Computed values

compound  symmetry  system  method  remark  result  experiment
C2H8MgN2O4S2  P21/c  at 2 GPa  rVV10  doubtful  hole mass (harmonic mean over directions) 3.259 m_e  -
Ba4Ca2SnGeTe8  C2/m  +4.5% shear strain between [001] and [010]  DFT-PBEsol  doubtful  hole mass (harmonic mean over directions) 0.859 m_e  -
Pb3Hg2S3Te2  I-4m2  -  DFT-r2SCAN  -  hole mass (harmonic mean over directions) 1.017 m_e  -
AuAlSe2  I-42d  on the lattice of AgAlSe2  DFT-r2SCAN  -  hole mass (harmonic mean over directions) 0.267 m_e  -
In2Al4As5Sb  P3m1  +1% biaxial strain in the (0001) plane  DFT-PBEsol  -  hole mass (harmonic mean over directions) 0.190 m_e; energy relative to the unstrained cell 2.092 meV/atom; mean in-plane stress, positive in tension 1.307 GPa  -
Ga5Al2Sb7  I-4m2  +1.2% uniaxial strain along [001]  DFT-PBEsol  -  hole mass (harmonic mean over directions) 0.056 m_e; energy relative to the unstrained cell 0.692 meV/atom; uniaxial stress, positive in tension 0.692 GPa  -
HfZrPtS3Se3  Cm  -  DFT-r2SCAN  -  hole mass (harmonic mean over directions) 0.528 m_e; median energy of the optical transitions 3.381 eV  -
θ-aluminium oxide  C2/m  +3.6% uniaxial strain along [100]  DFT-PBEsol  -  hole mass (harmonic mean over directions) 4.050 m_e; energy relative to the unstrained cell 6.908 meV/atom; uniaxial stress, positive in tension 6.841 GPa  -
C14H18Br2N2Pd  P-1  -  rVV10  doubtful  hole mass (harmonic mean over directions) 4.345 m_e  -
SnS  P21/m  +2% biaxial strain in the (001) plane  r2SCAN+rVV10  -  hole mass (harmonic mean over directions) 0.197 m_e; energy relative to the unstrained cell 4.494 meV/atom; mean in-plane stress, positive in tension 1.448 GPa  unstrained SnS (orthorhombic, Pnma): hole mass = 0.95 m_e (density-of-states)
tellurium(IV) oxide  Ima2  -  LAK  doubtful  hole mass (harmonic mean over directions) 1.931 m_e  -
Cu2InGaO4  P-6m2  -  r2SCAN+D3(BJ)-ATM  doubtful  hole mass (harmonic mean over directions) 3.188 m_e  -
V2CoIrSi2  P-4m2  on the lattice of Nb2CoIrSi2  HLE17  -  hole mass (harmonic mean over directions) 0.562 m_e  -
chalcopyrite CuGaS2  I-42d  -1% uniaxial strain along [110]  DFT-r2SCAN  -  hole mass (harmonic mean over directions) 0.466 m_e; energy relative to the unstrained cell 0.663 meV/atom; uniaxial stress, positive in tension -1.052 GPa  unstrained CuGaS2 (I-42d): hole mass = 0.69 m_e (single crystal, Hall-effect analysis)
KNaCdSnS4  C2  -  DFT-PBEsol  -  hole mass (harmonic mean over directions) 2.696 m_e  -
tetragonal BiOBr  P4/nmm  -3% biaxial strain in the (001) plane  PBEsol+D3(BJ)  -  hole mass (harmonic mean over directions) 1.162 m_e  -
C2Cl3N  P21/c  at 1.5 GPa  rVV10  -  hole mass (harmonic mean over directions) 2.861 m_e  -
C6H4BClF3AsO2  C2/c  -  rVV10  doubtful  hole mass (harmonic mean over directions) 7.537 m_e  -
Ta4Os2NiPdSn4  I-4  +1.5% biaxial strain in the (001) plane  DFT-PBEsol  doubtful  hole mass (harmonic mean over directions) 0.439 m_e  -
CsRbI2O6  Pm  -  DFT-PBEsol  -  hole mass (harmonic mean over directions) 0.686 m_e; median energy of the optical transitions 7.013 eV  -
CsRb2CdF5  Immm  -2.25% biaxial strain in the (100) plane  GLLB-SC  doubtful  hole mass (harmonic mean over directions) 2.164 m_e  -
C20H18  C2  +3.6% biaxial strain in the (001) plane, other dimensions held  rVV10  -  hole mass (harmonic mean over directions) 3.554 m_e; energy relative to the unstrained cell 1.510 meV/atom; mean in-plane stress, positive in tension 0.656 GPa  -
C8H8OS2  P-1  -  HISS  -  hole mass (harmonic mean over directions) 4.209 m_e  -
C13H6Se12  P-1  -  PBEsol+D3(BJ)  doubtful: the gap is so narrow that the bands may be inverted  hole mass (harmonic mean over directions) 0.952 m_e  -
InCoI3  C2/m  -  r2SCAN+rVV10  -  hole mass (harmonic mean over directions) 2.591 m_e; largest spin moment on one atom 2.445 μB  -
GaAlSe2  P-6m2  -3% biaxial strain in the (0001) plane  r2SCAN+rVV10  -  hole mass (harmonic mean over directions) 0.435 m_e; median energy of the optical transitions 5.490 eV; energy relative to the unstrained cell 18.36 meV/atom; mean in-plane stress, positive in tension -4.151 GPa  -
Sr2HfSnO6  C2/m  -  r2SCAN-L  doubtful  hole mass (harmonic mean over directions) 2.106 m_e  -
In6AlAs7  R3m  -  DFT-r2SCAN  -  hole mass (harmonic mean over directions) 0.064 m_e  -
diantimony trioxide  P21/m  -  rev-vdW-DF2  doubtful  hole mass (harmonic mean over directions) 1.336 m_e  -
RbZnAs  P63/mmc  -  DFT-PBEsol  doubtful: the gap is so narrow that the bands may be inverted  hole mass (harmonic mean over directions) 0.065 m_e  -
SrCaHf2O6  Pmn21  -  DFT-r2SCAN  doubtful  hole mass (harmonic mean over directions) 3.398 m_e  -
Tl2ZnS2  Ibam  -  DFT-r2SCAN  -  hole mass (harmonic mean over directions) 0.781 m_e  -